Computed values

[PBE0@PBE] Na3As-type Rb3Sb, under biaxial strain of +2.4% in the (0001) plane, other dimensions fixed: theoretical band gap Eg = 1.23 eV [measured: Rb3Sb (cubic): band gap 1.0 eV (p-type photocathode)]
[PET-OMat-S (machine-learned potential)] V2GeSi3 in C2: isotropic shear modulus μ (Hill approximation) = 122.2 GPa, polycrystalline Young's modulus (Hill) = 293.3 GPa, Poisson's ratio (Voigt–Reuss–Hill average) = 0.200, polycrystalline longitudinal sound velocity = 7.780 km/s, polycrystalline transverse sound velocity = 4.766 km/s, Debye temperature from elastic constants = 661.0 K
[AM05] L10 MnGa, pressurized to 6 GPa: electronic DOS in a window of about ±0.2 eV centered on the Fermi energy = 0.482 states/eV per atom, average vF = 5.068 10⁵ m/s, spin polarisation in the vicinity of the Fermi level = -28.08 %, largest local magnetic moment (spin contribution) = 2.444 μ_B
[DFT (PBEsol)] Ti2MoCo in P2/m: electronic DOS in a window of about ±0.2 eV centered on the Fermi energy = 0.968 states/eV per atom, average vF = 3.000 10⁵ m/s
[BLYP] PtPdNi2Si4 in Pm: electronic DOS in a window of about ±0.2 eV centered on the Fermi energy = 0.332 states/eV per atom
[MACE-MPA-0 (machine-learned potential)] KCrSe2 in R-3m: average volume per atom = 23.8 Å3/atom
[DFT (PBE)] rock-salt LaAs, +1.5% axial strain along [110] at fixed cross-section (remark: doubtful): electronic DOS in a window of about ±0.2 eV centered on the Fermi energy = 0.098 states/eV per atom
[Stillinger-Weber (force field)] Cd5Zn5S2Te8 in Cm, under biaxial strain of -1% in the (100) plane: average volume per atom = 28.8 Å3/atom
[GW (G0W0 from PBE)] GeSiO4 in Cmmm, at 2 GPa: theoretical band gap Eg = 5.19 eV
[optB88-vdW] Pt4GeSi3 in Pmc2_1 (remark: doubtful: the average over energy may be far from the value at the Fermi level itself, and can even change the other way): electronic DOS in a window of about ±0.4 eV centered on the Fermi energy = 0.258 states/eV per atom
[rigid-ion Morse (force field)] BaSrTiSnO6 in I-4 (remark: doubtful): average volume per atom = 13.1 Å3/atom
[r²SCAN+rVV10] VPtS2Se2 in P2/m: net spin moment = 0.21 Bohr magnetons per atom
[r²SCAN+D3(BJ)] TiMoS2Te2 in P3m1: electronic DOS in a window of about ±0.2 eV centered on the Fermi energy = 0.285 states/eV per atom
[DFT (PBE)] CdZn3S2Te2 in Cmm2: theoretical band gap Eg = 0.72 eV
[DFT (r2SCAN)] CoNi3Sn4 in P2/m: electronic DOS in a window of about ±0.2 eV centered on the Fermi energy = 0.521 states/eV per atom
[DFT (PBEsol)] KLiNb2O6 in R32, pressurized to 6 GPa: dilatation ΔV/V = -4.123 %
[DFT (PBEsol)] Ba2ZrTiO6 in P4mm, -1% biaxial strain in the (110) plane: εzz (z normal to the (110) plane) = 0.657 %
[DFT (PBE)] NaLiS2 in P-6m2: volumetric mass density = 1.974 g/cm3, mean nearest-neighbor separation = 2.472 Å, length of lattice vector a = 4.269 Å, c = 20.05 Å
[SevenNet-0 (machine-learned potential)] B2NP in R3m (remark: without LO-TO splitting): top zone-centre optical mode = 936 1/cm
[rVV10] Mg4ZrN4 in P-43m, +1% biaxial strain in the (001) plane: reciprocal of the direction-averaged inverse hole effective mass = 1.250 m_e
[DFT (PBEsol)] HfTaNb2C4 in Cmmm, at 1.5 GPa: electronic DOS in a window of about ±0.2 eV centered on the Fermi energy = 0.330 states/eV per atom
[DFT (r2SCAN)] B1 RbBr, pressurized to 3 GPa: length of lattice vector a = 6.596 Å, volumetric mass density = 3.828 g/cm3, mean nearest-neighbor separation = 3.298 Å, shortest Br–X distance (X in the first shell) = 3.298 Å, first-shell Br bond distance (max.) = 3.298 Å, dilatation ΔV/V = -13.64 % [measured: RbBr (NaCl structure, Fm-3m) at ambient pressure: a = 6.87 Å; RbBr (face-centred cubic, Fm-3m) at ambient pressure: density 3.35 g/cm³]
[DFT (PBEsol)] BaFe2PAs in I4mm, under biaxial strain of -3% in the (110) plane: electronic DOS in a window of about ±0.2 eV centered on the Fermi energy = 0.547 states/eV per atom, E(ε) − E(0) = 21.19 meV/atom, half-trace of the in-plane stress tensor (compression negative) = -6.599 GPa
[SevenNet-0 (machine-learned potential)] NaTi4BiO8 in R3m: isotropic shear modulus μ (Hill approximation) = 26.45 GPa, polycrystalline Young's modulus (Hill) = 73.99 GPa, C11 = 181.6 GPa, C12 = 92.53 GPa, C13 = 89.77 GPa, C33 = 186.9 GPa
[PBE+rVV10L] Sn2SSe in Pmm2, under biaxial strain of +2% in the (001) plane: E(ε) − E(0) = 6.144 meV/atom, half-trace of the in-plane stress tensor (compression negative) = 1.867 GPa
[DFT-LDA] CoNi2B3 in C2/m (remark: doubtful: it includes the strain energy of another functional's geometry): E_form = -0.36 eV atom⁻¹
[DFT (PBEsol)] LiAgGa2 in Fm-3m, in the unit cell of LiPdGa2: electronic DOS in a window of about ±0.2 eV centered on the Fermi energy = 0.257 states/eV per atom, average vF = 11.36 10⁵ m/s
[GW (G0W0 from LDA)] 3C-SiC, +2% axial strain along [001] at fixed cross-section: theoretical band gap Eg = 2.19 eV [measured: unstrained SiC (3C, F-43m): band gap 2.3 eV (indirect)]
[DFT (PBE)] quartz-type GeO2, [11-20] axis strained uniaxially by -0.75%: average volume per atom = 14.3 Å3/atom [measured: unstrained GeO2 (P3221): volume 13.53 Å³/atom (diffraction)]
[SevenNet-0 (machine-learned potential)] ScInN2 in Cm: isotropic shear modulus μ (Hill approximation) = 42.53 GPa, polycrystalline Young's modulus (Hill) = 115.3 GPa, Poisson's ratio (Voigt–Reuss–Hill average) = 0.355, polycrystalline longitudinal sound velocity = 6.091 km/s, polycrystalline transverse sound velocity = 2.886 km/s, Debye temperature from elastic constants = 389.7 K
[GW (G0W0 from PBE)] BaSrHf2O6 in P4/mmm, pressurized to 12 GPa: theoretical band gap Eg = 5.33 eV
[optB88-vdW] Ca2BiTaO6 in I4/m, pressurized to 4 GPa: reciprocal of the direction-averaged inverse hole effective mass = 0.526 m_e